Simulation summary

Task: estimate the r²SCAN result for yttrium titanium tin oxide (Y$_{4}$Ti$_{3}$SnO$_{14}$) (space group R$\bar{3}$m) (+3% shear strain between [1-100] and [11-20]).
Answer: average nearest-neighbor distance 2.026 Å, smallest first-neighbour distance of tin 2.034 Å and longest Sn bond length in the first coordination shell 2.064 Å

Task: estimate the LDA result for TiHfCN (space group R3m) (+3.6% uniaxial strain along [1-100]).
Answer: electronic DOS in a window of about ±0.2 eV centered on the Fermi energy 0.318 states/eV per atom and ⟨v$_{F}$⟩ 6.174 10⁵ m/s

Task: estimate the MACE-MPA-0 (machine-learned potential) result for tantalum niobium sulfide (TaNbS$_{5}$) (space group P2$_{1}$/m) (remark: doubtful: it relaxed to a cell whose proportions differ from the given one's by over 8%).
Answer: formation energy -0.67 eV per atom

Q: What does PET-OMat-S+D3(BJ) (machine-learned potential) give for AgYSeTe (space group R3m)?
A: The B$_{0}$ is 60 GPa.

Task: estimate the PBEsol result for a two-dimensional (2D) nanosheet of tin oxide (SnO) (+1.6% uniaxial strain in its plane, at right angles to a shortest lattice vector).
Answer: theoretical bandgap energy 2.97 eV

Q: What does SevenNet-l3i5 (machine-learned potential) give for strontium hafnium tin oxide (Sr$_{3}$HfSn$_{2}$O$_{9}$) (space group P4/mmm)?
A: The formation energy is -2.58 eV per atom.

Task: estimate the rev-vdW-DF2 result for diamond-cubic Ge.
Answer: volume 24.1 Å³ per atom
Measurements on it find a volume of 22.64 Å³/atom (298 K, diffraction).

Q: What does SevenNet-l3i5 (machine-learned potential) give for lead titanium tin oxide (Pb$_{2}$TiSnO$_{6}$) (space group P4/mmm)?
A: The lowest ω$_{opt}$(Γ) (< 0 if imaginary) is -203.0 1/cm.

Task: estimate the HSE06 result for a two-dimensional (2D) nanosheet of BiInPI (remark: doubtful).
Answer: electron affinity χ 4.26 eV

Q: What does PBEsol give for AlNaCs$_2$Cl$_6$ (space group Fm$\bar{3}$m) (-2% biaxial strain in the (001) plane) (remark: doubtful)?
A: The orientationally averaged effective hole mass (harmonic average) is 1.490 m0.

Q: What does SevenNet-l3i5 (machine-learned potential) give for indium lithium sulfide (InLi$_{3}$S$_{2}$) (space group Cmme)?
A: The volume is 26.1 Å³ per atom.

Q: What does LAK give for indium aluminum nitride (InAl$_{2}$N$_{3}$) (space group Cc) (+0.75% biaxial strain in the (010) plane)?
A: The theoretical smallest direct gap is 2.864 eV.

Q: What does AM05 give for GaCuBTe$_{4}$ (space group I$\bar{4}$) (-3% uniaxial strain along [001], other dimensions held)?
A: The theoretical bandgap energy is 0.00 eV.

Q: What does LDA give for TaLi$_{2}$SbO$_{6}$ (space group R3)?
A: The effective mass of electrons is 0.71 m0.

Q: What does WC give for GeSi$_{4}$C$_{5}$ (space group I$\bar{4}$m2) (+1.2% uniaxial strain along [110])?
A: The theoretical smallest direct gap is 1.414 eV.

Q: What does PBE give for NaCrS2 (space group R-3m) (on the lattice of NaCrSe2)?
A: The maximum spin magnetic moment on a single atom is 3.027 μ_B.
In the lab, unstrained NaCrS2 (O3-type layered, rhombohedral, R-3m) shows an ordered moment of 3 μB (for Cr, quoted experimental value).